Calculated properties

According to DFT-r2SCAN, NbBGe2 (P3m1) (on the lattice of VBGe2) (remark: without LO-TO splitting) has a top zone-centre optical mode of 426 1/cm. As measured, SrAu5 (P6/mmm) has a = 5.627, c = 4.616 Å (diffraction). According to DFT-r2SCAN, SrAu5 (P6/mmm, hexagonal) (remark: doubtful) has a lattice parameter c of 4.607 angstrom. At the DFT-PBEsol level, Pb2SnSSe2 (Immm, orthorhombic) shows a cell volume per atom of 26.8 Å³/atom. According to WC, PtNi3 (Pmmm) (+2.4% uniaxial strain along [010]) has a DOS within ~0.2 eV of EF of 1.580 states/eV per atom, a DOS spin polarization near EF of -72.67 % and a maximum site-projected spin moment of 0.697 μ_B.